A sheet of RbNbCl6 was studied in PBEsol, where its calculated direct gap E_g,dir equals 2.159 eV.
Ga2AlAsSb2 [P3m1] was studied in HSEsol, where its calculated direct gap E_g,dir equals 0.831 eV.
Within HSE06, rhombohedral MgZn4S4Se [R3m] is found to have a calculated direct gap E_g,dir of 2.862 eV.
orthorhombic Ba2OI2 [Cmmm] (-2% uniaxial strain parallel to [010]) was studied in GLLB-SC, where its calculated direct gap E_g,dir equals 5.045 eV.
rhombohedral Mg2TiGeO6 [R3] (-3% (0001) biaxial strain) was studied in PBE, where its calculated direct gap E_g,dir equals 3.564 eV.
trigonal Mo2SSe2Te [P3m1] (+0.5% (0001) biaxial strain) was studied in PBE0@PBE, where its calculated direct gap E_g,dir equals 1.925 eV.
HfTi3O8 [P-42m] (on the lattice of HfZr3O8) was studied in GW (G0W0 from PBE), where its calculated direct gap E_g,dir equals 3.328 eV.
Within PBE0@PBE, CuAu-ordered GaAlN2 is found to have a calculated direct gap E_g,dir of 4.596 eV.
Within PBE0, cubic strontium titanium trioxide is found to have a calculated direct gap E_g,dir of 4.452 eV. As measured, SrTiO3 (Pm-3m) has a smallest direct gap of 3.75 eV (perovskite, ellipsometry).
Within HSE06@PBE, trigonal ZnCdTe2 [P3m1] (-2.25% uniaxial strain parallel to [11-20]) is found to have a calculated direct gap E_g,dir of 1.253 eV.
Within HSE06, tetragonal LaSc2S4Br [P4/mmm] (shear strain of +1.5% between the [001] and [100] directions) is found to have a calculated direct gap E_g,dir of 1.522 eV.
Within HSE06, thortveitite (Sc2Si2O7) [C2/m] is found to have a calculated direct gap E_g,dir of 6.509 eV.